Q: What does DFT (r2SCAN) give for Al2NAs (Cm, No. 8)?
A: The volume is 15.7 Å³/atom.

Task: estimate the DFT-PBE result for NbRu2Co (P4/mmm, No. 123) (remark: without LO-TO splitting).
Answer: highest zone-center phonon frequency 214 cm-1

Task: estimate the DFT-PBEsol result for rhombohedral bismuth (R-3m, No. 166) (+1.5% biaxial strain parallel to (0001), zero out-of-plane strain).
Answer: energy relative to the unstrained cell 4.555 meV/atom and mean in-plane stress, positive in tension 1.528 GPa

Task: estimate the DFT-PBE result for IrPd3 (P-6m2, No. 187).
Answer: density of states at the Fermi level 1.775 states/eV per atom

Task: estimate the DFT (r2SCAN) result for NbSn2S6 (P-3m1, No. 164).
Answer: density of states within about 0.2 eV of the Fermi level 0.257 states/eV per atom

Task: estimate the SCAN result for LaYSe3 (P3m1, No. 156).
Answer: hole mass (harmonic mean over directions) 0.349 m_e

Task: estimate the vdW-DF-cx result for WMoSTe3 (Pmc21) (+3% biaxial strain in the (001) plane, other dimensions held).
Answer: calculated smallest direct gap 0.765 eV

Q: What does DFT-PBEsol give for In4Ga2PAs5 (P3m1)?
A: The lattice constant a is 4.181 Å, the lattice constant c is 20.54 Å, the density is 5.362 g/cm³, the mean distance to the nearest neighbour is 2.526 Å, the shortest distance from Ga to its first shell of neighbours is 2.360 Å and the longest distance from Ga to its first shell of neighbours is 2.528 Å.

Task: estimate the DFT (r2SCAN) result for cubic perovskite BaMoO3 (P = 10 GPa).
Answer: volume 12.6 Å³/atom

When In2O3 (Ia-3) is measured, the band gap is 2.7 eV (300 K, indirect).
Task: estimate the HSE06@PBE result for In2O3 (P6/mmm).
Answer: calculated band gap 1.89 eV

Q: What does RPBE give for MnFeNi2 (P4/mmm, No. 123) (biaxially strained by -1% in the (001) plane)?
A: The net magnetic moment is 0.00 μB/atom.

Q: What does WC give for ordered BaHf0.5Zr0.5O3 (P4/mmm, No. 123)?
A: The calculated band gap is 3.26 eV.

Task: estimate the DFT-PBEsol result for GaB2Al3P6 (P31m).
Answer: mean electron effective mass 0.36 m_e

Task: estimate the HSE06@PBE result for ordered Cd0.75Zn0.25Se (P-43m, No. 215) (with the lattice vectors of Cd3ZnS4).
Answer: calculated band gap 1.85 eV

Task: estimate the PET-OMat-S (machine-learned potential) result for NiC3P4 (I-42m, No. 121) (P = 4 GPa).
Answer: volume 11.3 Å³/atom

Task: estimate the DFT-PBE result for Mg6ZnO7 (R-3m, No. 166) (biaxially strained by +1.2% in the (0001) plane).
Answer: lattice constant a 3.050 Å, lattice constant c 51.38 Å, density 3.891 g/cm³, mean distance to the nearest neighbour 2.139 Å, shortest distance from Mg to its first shell of neighbours 2.124 Å and longest distance from Mg to its first shell of neighbours 2.143 Å

Experiment gives AlN (F-43m) a smallest direct gap of 5.93 eV (film, spectroscopic ellipsometry).
Task: estimate the DFT-PBE result for rocksalt aluminum nitride (biaxially strained by -4.5% in the (110) plane).
Answer: calculated smallest direct gap 5.861 eV

In experiments on ZrO2 (monoclinic, P21/c), the smallest direct gap is 5.3 eV (electron energy loss spectroscopy).
Q: What does HSE06@PBE give for cubic zirconia?
A: The calculated smallest direct gap is 5.599 eV.

Task: estimate the MEAM (force field) result for MnFe2 (C2/m, No. 12) (ε_[001] = -1.2%, uniaxial).
Answer: volume 12.0 Å³/atom

Task: estimate the DFT-PBE result for W3MoGe2Si6 (C2/m) (-1% biaxial strain in the (100) plane).
Answer: density of states within about 0.4 eV of the Fermi level 0.166 states/eV per atom, energy relative to the unstrained cell 4.481 meV/atom and mean in-plane stress, positive in tension -5.073 GPa

Q: What does SevenNet-0 (machine-learned potential) give for EuZnAlP2 (P21/m, No. 11) (ε_[010] = +2.25%, uniaxial)?
A: The volume is 20.4 Å³/atom.

Q: What does DFT-PBEsol give for PtNiCuAl (P4mm, No. 99)?
A: The formation energy is -0.35 eV/atom.

Task: estimate the SevenNet-l3i5 (machine-learned potential) result for CaPbZr2O6 (P4/mmm, No. 123) (remark: without LO-TO splitting).
Answer: highest zone-center phonon frequency 757 cm-1

Task: estimate the DFT-PBEsol result for CsRbZrI6 (F-43m, No. 216) (remark: doubtful).
Answer: hole mass (harmonic mean over directions) 0.782 m_e

Q: What does DFT-PBEsol give for ordered Sb0.5P1.5Ga (Imm2, No. 44) (P = 8 GPa)?
A: The density is 5.787 g/cm³, the mean distance to the nearest neighbour is 2.506 Å and the mean distance from the Sb site to its 4 nearest neighbours is 2.577 Å.

Q: What does DFT (LDA) give for ZnSiN2 (P3m1)?
A: The lowest optical phonon at the zone centre (negative if imaginary) is 166.9 cm⁻¹.

Q: What does PET-OMAD-S (machine-learned potential) give for Sn2GeSe3 (P-3m1)?
A: The volume is 24.6 Å³/atom.

Task: estimate the GFN1-xTB (tight binding) result for CSi3 (P3m1, No. 156).
Answer: volume 16.3 Å³/atom

Q: What does DFT-PBEsol give for ordered In0.5Al0.5As0.75Sb0.25 (Pm, No. 6)?
A: The volume is 26.9 Å³/atom.

Task: estimate the DFT-PBEsol result for ordered Cd0.25Zn0.75S (P3m1, No. 156) (biaxially strained by +1% in the (0001) plane).
Answer: hole mass (harmonic mean over directions) 0.458 m_e, energy relative to the unstrained cell 1.512 meV/atom and mean in-plane stress, positive in tension 1.303 GPa

Task: estimate the DFT-PBEsol result for Sr2TiMoO6 (I4/m, No. 87) (biaxially strained by -1% in the (110) plane).
Answer: volume 11.9 Å³/atom

Task: estimate the DFT-PBE result for Ti2NbTa2Si5 (R3m, No. 160).
Answer: volume 16.8 Å³/atom